In3GaN4 in Pm, +3.6% shear strain between [010] and [100]; CHGNet 0.3.0 (machine-learned potential) (remark: without LO-TO splitting); highest-frequency Γ mode without LO–TO splitting: 518 cm-1
CdZnLi2P2 in #115; CHGNet 0.3.0 (machine-learned potential) (remark: without LO-TO splitting); highest-frequency Γ mode without LO–TO splitting: 305 cm-1
TaTi in #65, using the TiW cell parameters; PET-OMat-S (machine-learned potential) (remark: without LO-TO splitting); highest-frequency Γ mode without LO–TO splitting: 187 cm-1
In2BiLaO6 in #155; r2SCAN (remark: without LO-TO splitting); highest-frequency Γ mode without LO–TO splitting: 641 cm-1
InGaN2 in #160; PET-OMat-S (machine-learned potential) (remark: without LO-TO splitting); highest-frequency Γ mode without LO–TO splitting: 621 cm-1
GaYN2 in #166; TPSS (remark: without LO-TO splitting); highest-frequency Γ mode without LO–TO splitting: 578 cm-1
Ti2FeMnO6 in #146; SevenNet-l3i5 (machine-learned potential) (remark: without LO-TO splitting); highest-frequency Γ mode without LO–TO splitting: 714 cm-1
Cd2I3Cl in R-3m; PBE+D3(BJ) (remark: without LO-TO splitting); highest-frequency Γ mode without LO–TO splitting: 176 cm-1
rock-salt NaF in Fm-3m; PBE+SOC (remark: without LO-TO splitting); highest-frequency Γ mode without LO–TO splitting: 236 cm-1 [lab value: highest zone-centre phonon 250.5 cm⁻¹]
GeSi8C in Imm2; GFN1-xTB (tight binding) (remark: without LO-TO splitting); highest-frequency Γ mode without LO–TO splitting: 492 cm-1
cuprite-type silver(I) oxide, +1.2% [001]/[110] shear strain; PBEsol (remark: without LO-TO splitting); highest-frequency Γ mode without LO–TO splitting: 564 cm-1 [lab value: unstrained Ag2O (Pn-3m): highest zone-centre phonon 540 cm⁻¹ (powder, 300 K, far-infrared absorption)]
Ba2ZrPbO6 in Fm-3m, +1% biaxial strain in the (111) plane; PBEsol (remark: without LO-TO splitting); highest-frequency Γ mode without LO–TO splitting: 733 cm-1
hcp La in P63/mmc; PBEsol (remark: without LO-TO splitting); highest-frequency Γ mode without LO–TO splitting: 84 cm-1
cuprous aluminate in #99; LDA (remark: without LO-TO splitting); highest-frequency Γ mode without LO–TO splitting: 845 cm-1 [lab value: CuAlO2 (delafossite, R-3m): highest zone-centre phonon 767 cm⁻¹ (powder, Raman spectroscopy)]
GaScCdC2 in #115; r2SCAN (remark: without LO-TO splitting); highest-frequency Γ mode without LO–TO splitting: 474 cm-1
PdNi3 in P4/mmm; PET-OMat-S (machine-learned potential) (remark: without LO-TO splitting); highest-frequency Γ mode without LO–TO splitting: 270 cm-1